{"compound": "IrPtCuAl", "space_group": "Pmmm, No. 47", "method": "optB88-vdW", "atomic volume [A^3/atom]": 14}
{"compound": "HfZrTiSe6", "space_group": "P312, No. 149", "method": "HSE", "theoretical band gap [eV]": 0.7}
{"compound": "Hf2TaNbS4Se4", "space_group": "C2/m, No. 12", "method": "r²SCAN+rVV10", "N(E) within ~0.4 eV of E_F [states/eV per atom]": 0.402}
{"compound": "TaAu5", "space_group": "C2/m, No. 12", "system": "pressurized to 12 GPa", "method": "GGA-PBEsol", "remark": "without LO-TO splitting", "top zone-centre optical mode [cm-1]": 183}
{"compound": "ordered InP0.25Sb0.75", "space_group": "R3m, No. 160", "system": "biaxial ε_∥ = -4.5%, (0001) plane", "method": "GGA-PBEsol", "lowest zone-centre optic mode frequency (negative when imaginary) [cm-1]": 25.37}
{"compound": "Pd2Ag2Zn", "space_group": "I4/mmm, No. 139", "method": "DFT-LDA", "atomic volume [A^3/atom]": 15}
{"compound": "NiSiS3", "space_group": "C2/m, No. 12", "system": "in the unit cell of PdSiS3", "method": "r²SCAN+rVV10", "remark": "without LO-TO splitting", "top zone-centre optical mode [cm-1]": 569}
{"compound": "CuIn4P4Se", "space_group": "R3m", "method": "MACE-MPA-0 (machine-learned potential)", "atomic volume [A^3/atom]": 26}
{"compound": "ordered MgSb0.25As1.75", "space_group": "P1, No. 1", "method": "GGA-PBEsol", "atomic volume [A^3/atom]": 28}
{"compound": "LaZnInGa2", "space_group": "Imm2", "method": "PET-OMAD-S (machine-learned potential)", "remark": "without LO-TO splitting", "top zone-centre optical mode [cm-1]": 245}
{"compound": "In3AlP2As2", "space_group": "R3m", "method": "r²SCAN+D4", "atomic volume [A^3/atom]": 25}
{"compound": "wurtzite BeO", "space_group": "P63mc", "lab value": "volume 6.90 Å³/atom (diffraction)", "method": "WC", "atomic volume [A^3/atom]": 7}